| Formula | Symmetry | System | Functional | Remark | Result | observed |
|---|---|---|---|---|---|---|
| zincblende GaSb | F-43m | - | PBE0 | - | calculated band gap 1.64 eV | band gap 0.75 eV (zincblende, 300 K, direct) |
| KNa2CuO2 | I4mm | at 8 GPa | r²SCAN | doubtful | directionally averaged hole effective mass (harmonic mean) 2.348 m_0 | - |
| hieratite (K2SiF6) | - | - | GGA-PBEsol | - | G_VRH 10.93 GPa; E_VRH 28.27 GPa; C11 36.17 GPa; C12 16.05 GPa; C44 11.56 GPa | - |
| rocksalt MgS | Fm-3m | -1% isotropic strain within the (001) plane | GGA-PBEsol | - | mass per unit volume 2.736 g cm⁻³; avg. NN distance r_NN 2.563 Å; minimum first-shell distance around Mg 2.563 Å; maximum distance from Mg to its first-shell neighbors 2.603 Å; strain component in the direction normal to (001) 0.548 % | unstrained MgS (NaCl type, Fm-3m): density 2.66 g/cm³ |
| Nb3Sb | Pm-3n | - | GGA-PBEsol | without LO-TO splitting | highest optical phonon frequency at Γ 248 cm-1 | highest zone-centre phonon 264.6 cm⁻¹ (single crystal, 33 K, Raman scattering) |
| CsCl-type IrAl | - | -0.5% isotropic strain within the (001) plane | r²SCAN | - | lowest zone-center optical phonon frequency (negative if imaginary) 297.9 cm-1; e-ph resistivity at 300 K (I ∥ ab) 3.305 uOhm cm; phonon contribution to the c-axis resistivity at 300 K 3.327 uOhm cm; λ 0.101; 300 K electron mean free path 122.5 nm | - |
| fluorite-type SrCl2 | Fm-3m | -1.5% uniaxial strain along [111] | GGA-PBEsol | without LO-TO splitting | highest optical phonon frequency at Γ 184 cm-1 | - |
| ZrNb2C3 | P-3m1 | using the TaNb2C3 cell parameters | LDA | - | electronic density of states near the Fermi level (within about 0.2 eV) 0.304 states/eV per atom | - |
| TaWTi2 | F-43m | using the TaWMo2 cell parameters | SevenNet-l3i5 (machine-learned potential) | without LO-TO splitting | highest optical phonon frequency at Γ 223 cm-1 | - |
| SiPt | Pmma | - | LDA | - | volume 14.2 Å³/atom | SiPt (Pnma): volume 14.79 Å³/atom (diffraction) |
| NaCl-type SnAs | - | - | GGA-PBE | - | volume 24.4 Å³/atom | - |
| CaGaSiH | P3m1 | -3% biaxial strain in the (0001) plane | HSE | - | calculated band gap 0.78 eV | - |